{"compound": "cubic CsPbCl3", "space_group": "Pm-3m", "method": "DFT-PBE", "formation energy per atom [eV per atom]": -1.57}
{"compound": "body-centered cubic K", "experimental value": "volume = 75.62 Å³/atom (diffraction)", "method": "DFT-PBE", "mean atomic volume [A^3/atom]": 73.7}
{"compound": "hcp Hf", "space_group": "P63/mmc", "experimental value": "volume = 22.38 Å³/atom (diffraction)", "method": "rVV10", "mean atomic volume [A^3/atom]": 22.7}
{"compound": "filled skutterudite Ru4LaSb12", "method": "rev-vdW-DF2", "elastic stiffness constant C33 [GPa]": 196, "elastic stiffness constant C44 [GPa]": 39.3, "elastic stiffness constant C66 [GPa]": 39.3}
{"compound": "wurtzite InN", "space_group": "P63mc", "experimental value": "C12 = 104 GPa (wurtzite, 300 K); InN (P63mc): C11 = 225 GPa (film, grazing-incidence inelastic x-ray scattering), C13 = 108 GPa (film, grazing-incidence inelastic x-ray scattering)", "method": "HSE06+D3", "G_iso [GPa]": 60.3, "isotropic Young's modulus [GPa]": 160, "polycrystalline Poisson's ratio ν": 0.326, "elastic stiffness constant C11 [GPa]": 242, "elastic stiffness constant C12 [GPa]": 122, "elastic stiffness constant C13 [GPa]": 102}
{"compound": "tetragonal Mg3SrSiN4", "space_group": "I41/a", "experimental value": "a = 11.495, c = 13.512 Å (293 K, diffraction)", "method": "optB88-vdW", "lattice parameter a [Å]": 11.577, "c lattice constant [Å]": 13.566}
{"compound": "niningerite (MgS)", "method": "r2SCANh", "elastic stiffness constant C33 [GPa]": 153, "elastic stiffness constant C44 [GPa]": 60.9, "elastic stiffness constant C66 [GPa]": 60.9}
{"compound": "kamiokite (Mo3Fe2O8)", "system": "structure optimized with r2SCAN+U", "experimental value": "band gap = 1.08 eV (300 K, ellipsometry)", "method": "LC-ωPBE", "computed band gap [eV]": 7.67}